Computed values

PBEsol+SOC gives As2Mn2Sr (space group I4/mmm, no. 139) (at 0.5 GPa) a largest spin moment on one atom of 3.477 μB and a largest orbital moment on one atom, in size of 0.020 μB. When As2Mn2Sr (trigonal CaAl2Si2-type, P-3m1) at ambient pressure is measured, the ordered moment is 3.6 μB (for Mn, neutron diffraction).

HSE06 gives Br6Cs2MnSr (space group Fm-3m, no. 225) a largest spin moment on one atom of 4.672 μB.

HSEsol predicts that Cu2MoBr6 (space group R-3) (-2.4% biaxial strain in the (0001) plane) has a largest spin moment on one atom of 1.711 μB.

HSE06 gives CaMn3O6 (space group R3) a largest spin moment on one atom of 4.266 μB.

HSE06 gives CuF6Sn (space group P-1, no. 2) (-4.5% uniaxial strain along [010]) a largest spin moment on one atom of 0.867 μB, an energy relative to the unstrained cell of 2.183 meV/atom and a uniaxial stress, positive in tension of -1.095 GPa.

DD-RSH-CAM gives F6LiRu (space group P312, no. 149) (+2.4% biaxial strain in the (0001) plane) a largest spin moment on one atom of 2.113 μB.

HSE06 gives NiPtBr6 (space group R-3) (remark: not the ground state) a largest spin moment on one atom of 1.634 μB.

HSE06 gives CoCu2S4Si (space group Pc, no. 7) (remark: not the ground state) a largest spin moment on one atom of 2.555 μB.

LDA gives K2FeGeTe4 (space group I-42m) a largest spin moment on one atom of 2.975 μB.

PBEsol+SOC predicts that CrF6Y (space group R-3, no. 148) (-4.5% biaxial strain in the (0001) plane) has a largest spin moment on one atom of 2.811 μB and a largest orbital moment on one atom, in size of 0.039 μB.

r²SCAN+D4 gives CuC4N2H4Cl2 (space group C2/m, no. 12) (at 3 GPa) a largest spin moment on one atom of 0.606 μB.

MS-B86bl gives Ba2IrO6Zn (space group Fm-3m, no. 225) (at 6 GPa) (remark: not the ground state) a largest spin moment on one atom of 1.473 μB.

HISS gives Ba2IrPdO6 (space group Fm-3m) (on the lattice of Ba2IrNiO6) a largest spin moment on one atom of 1.611 μB.

vdW-DF-cx gives Ba2LaO6Ru (space group P-1, no. 2) (at 16 GPa) (remark: not the ground state) a largest spin moment on one atom of 1.773 μB. When Ba2LaO6Ru (P-1) at ambient pressure is measured, the ordered moment is 1.96 μB (powder, for Ru, neutron diffraction).

HSE06 gives FeTaO4 (space group F222) a largest spin moment on one atom of 4.130 μB. In the lab, FeTaO4 (P42/mnm) shows an ordered moment of 2.96 μB (for Fe, 77 K).

MS0 gives KRhF6 (space group R-3) a largest spin moment on one atom of 1.239 μB.

HISS predicts that FrFeF6 (space group R-3) (on the lattice of FrOsF6) has a largest spin moment on one atom of 2.678 μB.

PBEsol predicts that CdCr4MnSe8 (space group F-43m, no. 216) (on the lattice of MgMnCr4Se8) has a largest spin moment on one atom of 4.121 μB.

v2-sregTM gives CsGd3Na2S6 (space group C2/m, no. 12) a largest spin moment on one atom of 6.793 μB.

TASK predicts that F6SrVZn (space group P312, no. 149) has a largest spin moment on one atom of 2.803 μB.

AM05+SOC gives MgO2V (space group C2/m, no. 12) (+2% uniaxial strain along [100]) a largest spin moment on one atom of 2.277 μB and a largest orbital moment on one atom, in size of 0.033 μB.

r2SCAN predicts that ErNaO2 (space group I4_1/amd, no. 141) has a largest spin moment on one atom of 2.969 μB.

TASK predicts that C2CuN2O2 (space group P-1, no. 2) (remark: not the ground state) has a largest spin moment on one atom of 0.683 μB.

HISS gives BaCoAsO6 (space group P312) a largest spin moment on one atom of 1.729 μB.

r²SCAN+rVV10 gives VTe2 (vanadium(IV) telluride) (space group P-6m2, no. 187) (+2% biaxial strain in the (0001) plane) a largest spin moment on one atom of 1.343 μB, an energy relative to the unstrained cell of 6.678 meV/atom and a mean in-plane stress, positive in tension of 1.921 GPa.

HSE06 gives EuHO (space group R-3m, no. 166) (-3% biaxial strain in the (0001) plane) a largest spin moment on one atom of 5.930 μB.

r²SCAN+rVV10 predicts that MnNaSb (space group P4/nmm, no. 129) (-1.5% uniaxial strain along [100]) has a largest spin moment on one atom of 4.447 μB. When unstrained MnNaSb (P4/nmm) is measured, the ordered moment is 4.08 μB (for Mn, at 24 K, by neutron diffraction).

LDA predicts that MnHfBr6 (space group R-3) has a largest spin moment on one atom of 4.324 μB.

PBEsol gives ordered CdMnSe0.5Te1.5 (space group P3m1, no. 156) (remark: not the ground state) a largest spin moment on one atom of 4.399 μB.

HSE06 predicts that MnO6SSr2 (space group Fm-3m, no. 225) (remark: not the ground state) has a largest spin moment on one atom of 4.387 μB.

HISS gives CaNi4O8 (space group R-3m, no. 166) (-1.5% uniaxial strain along [0001]) a largest spin moment on one atom of 1.749 μB, an energy relative to the unstrained cell of 1.202 meV/atom and a uniaxial stress, positive in tension of -2.179 GPa.

rVV10+U gives CoNbO3 (space group R-3) a largest spin moment on one atom of 2.218 μB.